Calculated properties

PdNiAgIn₂ intermetallic (P3m1, No. 156), +0.75% equibiaxial strain in (0001) / GGA-PBEsol / a-axis lattice constant: 4.386 Å / cell parameter along the c axis: 5.370 Å / density: 9.331 g cm⁻³ / average nearest-neighbor distance: 2.625 Å / shortest Pd–X distance (X in the first shell): 2.671 Å / distance from palladium to the furthest atom in its first coordination sphere: 2.908 Å
BN (Fmm2), -3% uniaxial strain along [001] / LDA / average volume per atom: 8.3 A^3/atom [measured: unstrained BN (F-43m): volume = 5.91 Å³/atom (diffraction)]
Ti₂CO (P6̄m2, No. 187) / PBEsol+U / average volume per atom: 10.6 A^3/atom
MnTe (manganese telluride) (I4̄m2, No. 119) / MACE-MPA-0 (machine-learned potential) (remark: doubtful) / average volume per atom: 33.1 A^3/atom [measured: MnTe (P63/mmc): volume = 25.70 Å³/atom (300 K, diffraction)]
GeSc₄Te₇ (P3̄m1, No. 164) / LDA / calculated E_g: 0.43 eV
Ba2RuTaO6 (P4/mmm), +2.4% biaxial strain in the (001) plane / GGA-PBEsol / out-of-plane strain ε_⊥ for the (001) orientation: -1.112 %
ZrSi₃C₂Ge₂ (P3m1, No. 156) / WC / calculated E_g: 0.00 eV
yttrium scandium aluminum nitride (YScAl₄N₆) (Cm, No. 8) / PBEsol0 / calculated E_g: 4.43 eV
CuAu-ordered GaAlN₂ / r²SCAN / enthalpy of formation: -1.17 eV atom⁻¹
CdZn₂OTe₂ (Cm, No. 8) / GGA-PBEsol / density of states within about 0.2 eV of the Fermi energy: 0.057 states/eV per atom
GaCl₂ (gallium dichloride) (Pnna, No. 52), -1.5% equibiaxial strain in (001) / PET-OMat-S (machine-learned potential) / average volume per atom: 31.0 A^3/atom [measured: unstrained GaCl2 (Pnna): volume = 27.92 Å³/atom (diffraction)]
Li₃Ag intermetallic (Fm3̄m, No. 225) / SevenNet-l3i5 (machine-learned potential) / enthalpy of formation: -0.17 eV atom⁻¹